Computed values

1. V8Au (space group I4/mmm), -2% equibiaxial strain in (001): r2SCAN volume 13.4 Å³/atom
2. ScBiO4 (space group P2/c): PBEsol volume 12.6 Å³/atom
3. LiIn2AsS2 (space group I-4m2): PBEsol volume 24.2 Å³/atom
4. InGaGe2O7 (space group Imma): PBEsol volume 10.1 Å³/atom
5. Ba6Se3TeS2 (space group C2/m), -2% equibiaxial strain in (001): r2SCAN volume 35.7 Å³/atom
6. MnFe2Co3 (space group P4/mmm): r2SCAN+rVV10 volume 11.4 Å³/atom
7. SrCaSSe (space group R3m): PBEsol volume 25.9 Å³/atom
8. alpha-zirconium nitride chloride: rev-vdW-DF2 volume 19.7 Å³/atom; vs observed: ZrNCl (R-3m): volume = 17.29 Å³/atom (diffraction)
9. platinum trifluoride (space group R-3c): HSEsol (remark: doubtful: it relaxed to a cell whose proportions differ from the given one's by over 8%) volume 14.9 Å³/atom
10. CsSbTe2 (space group R3m): r2SCAN+D4 volume 39.4 Å³/atom
11. cubic dicalcium stannide, +2% uniaxial deformation along [001]: PBEsol volume 35.1 Å³/atom
12. AgNb2B6 (space group P6/mmm): LDA volume 9.2 Å³/atom
13. Cs2PdH4 (space group P42/mnm), +3.6% uniaxial deformation along [001]: PBEsol volume 23.8 Å³/atom
14. Hg4ZnSe2Te3 (space group Imm2): PBEsol volume 30.7 Å³/atom
15. Y2Sc3In2N7 (space group R3m), -4.5% equibiaxial strain in (0001): r2SCAN+D3(BJ) volume 11.7 Å³/atom
16. W2MoS5Te (space group Cm): r2SCAN+D3(BJ) volume 19.5 Å³/atom